DFT results

r2SCAN, for the best-conducting or the mean polarisation predicts that AsNi7 [Fm-3m] has a lowest plasmon energy (best-conducting or mean polarization) of 17.12 eV.
r2SCAN+rVV10 gives HgTe [F-43m] a cell volume per atom of 34.8 Å^3/atom. Experimentally, it has a volume of 34.01 Å³/atom (diffraction).
r2SCAN predicts that the (11-20) surface of Fe4Co3 [R-3m] has an E_vac − E_F of 4.88 eV.
r2SCAN+rVV10 gives Ga4Sb2SiTe [I-42m] a κ_L along a at room temperature (BTE, r2SCAN) of 13.92 W/(m K), a component of the lattice thermal conductivity tensor along b at room temperature (DFT-r2SCAN, BTE) of 13.92 W/(m K), a c-axis lattice thermal conductivity at room temperature from the Boltzmann transport equation with r2SCAN of 11.92 W/(m K), a phonon mean free path at 50% cumulative lattice thermal conductivity at room temperature (BTE, r2SCAN) of 131.9 nm, a r2SCAN-BTE orientationally averaged lattice thermal conductivity at room temperature in the isotopically pure limit of 13.58 W/(m K) and a four-phonon (4ph) share of scattering among the phonons responsible for heat transport at room temperature from the Peierls–Boltzmann equation in r2SCAN of 11.9 %.
r2SCAN, with independent particles predicts that CaCd4In [P6/mmm] has a k_film(193 nm) of 1.49, a film refractive index at 193 nm of 0.38 and a thickness needed to block 193 nm light to OD 3 of 81 nm.
r2SCAN gives Ce3Pt3Sb4 [I-43d] a magnetic moment of 0.00 μB per atom.
r2SCAN+U predicts that BaGd2NiO5 [Immm] has a cell volume per atom of 14.1 Å^3/atom. As measured, it has a volume of 14.07 Å³/atom (diffraction).
r2SCAN predicts that the (1 0 1) beta-FeSi2 surface (no spin) has a γ_surf of 1.95 J m⁻².
r2SCAN predicts that Ca2PdCu2 [Immm] has a cell volume per atom of 20.0 Å^3/atom.
r2SCAN+rVV10 predicts that antifluorite Li2Te [Fm-3m] has a ρ of 3.45 g/cm³, an energy relative to competing phases of -243 meV per atom and an E_coh of 3.09 eV per atom. In the lab, it shows a density of 3.39 g/cm³ (fluorite, X-ray) and a cohesive energy of 2.97 eV per atom (heats of formation).
r2SCAN+rVV10 predicts that the (2 2 1) AlLa3Te6 surface [Cmc2_1] has a γ_surf of 0.51 J m⁻².
r2SCAN predicts that Cu3Ho4Pt [Im-3m] has a ρ of 10.78 g/cm³, an energy relative to competing phases of 28 meV per atom and an electronic density of states at the Fermi level N(E_F) of 0.51 per eV per atom.
r2SCAN+rVV10 predicts that the (021) surface of Ca3YTi4O12 [Pm] has a γ_surf of 1.70 J m⁻².
Meep, on r2SCAN predicts that CGaV2 [P6_3/mmc] has a contrast for dense lines and spaces on the mask of 91.9 % and a mask's best-focus shift between two pitches of 7.3 nm.
r2SCAN+rVV10 predicts that ReTe2 [P-1] has a compression modulus of 44 GPa.
AMSET without the carriers' screening of phonons (r2SCAN's bands fitted to HSE06's, with spin-orbit coupling) predicts that AsMgPSn [I2_12_12_1] has a Seebeck coefficient calculated with AMSET at 600 K and an electron concentration of 10¹⁹ cm⁻³ of -150 μV K⁻¹, an intrinsic electron–polar-phonon scattering rate at 600 K of 26.3 per ps, a Fröhlich scattering fraction for electrons in the impurity-free crystal at 600 K of 95 % and an electrical conductivity at an electron concentration of 10¹⁹ cm⁻³ and 600 K (AMSET) of 329 S/cm.
Boltzmann equation in r2SCAN, with K's mass set to 300 predicts that K2MnCr2S6 [C2/m] (temperature: 300, mass of: K, mass: 300.0) has a mean fractional linewidth ⟨Γ/ω⟩ at room temperature from the phonon BTE (r2SCAN, one element assigned a different mass) of 1.34 %, a share of κ_lat due to interband phonon tunnelling at room temperature (r2SCAN, Boltzmann equation, mass substitution on one element) of 4.12 %, a four-phonon scattering fraction for heat-carrying modes at room temperature from the Boltzmann transport equation with r2SCAN and an altered atomic mass for one element of 9.5 % and a phonon mean free path at 50% cumulative lattice thermal conductivity at room temperature (BTE, r2SCAN, one element's mass changed) of 17.1 nm.
r2SCAN gives Se2SnY3 [P-3m1] a compression modulus of 66 GPa.
r2SCAN gives C5Zr6 [C2/m] a plasma energy ħω_p (r2SCAN) of 3.55 eV, a ρ(300 K) for 8 nm × 8 nm wire from r2SCAN of 34.0 μΩ·cm, a r2SCAN electron-phonon resistivity at 77 K in the Ziman approximation of 1.22 μΩ·cm, a Drude mean free time of electrons at room temperature from the r2SCAN functional of 18.9 fs, a r2SCAN phonon-limited TCR at room temperature of 0.493 % per K and a ratio of the largest to the smallest principal resistivity calculated with r2SCAN of 1.42.
r2SCAN predicts that the (212) surface of Hf3Al2 [P42/mnm] has an E_vac − E_F of 4.05 eV.
HSE06 gives delafossite CuO2Y [R-3m] (temperature: 300) a largest eigenvalue of the κ_l tensor at room temperature (HSE06 + BTE) of 36.74 W/(m K), a relative weight of the four-phonon channel in the scattering of phonons that carry heat, from HSE06-based Boltzmann transport at room temperature of 8.6 % and a Λ at κ_cum/κ_L = 0.5 (HSE06 phonon BTE, 300 K) of 188.6 nm.
r2SCAN predicts that C3O2Zr6 [C2/m] has a cell volume per atom of 13.8 Å^3/atom.
r2SCAN+rVV10, from the optical spectrum predicts that Sc7Ga2Te2 [Imm2] has a Drude plasma frequency of 1.37 eV.
Boltzmann equation in r2SCAN+U gives delafossite CuGaO2 a κ_L,max/κ_L,min at room temperature from the r²SCAN+U phonon BTE of 1.70, a smallest principal value of the lattice thermal conductivity tensor at room temperature from the Boltzmann transport equation with r²SCAN+U of 23.45 W/(m K), a mean phonon Γ/ω (r2SCAN+U, 300 K) of 1.9 % and a κ_l,avg (300 K, phonon BTE, r2SCAN+U) of 28.96 W/(m K).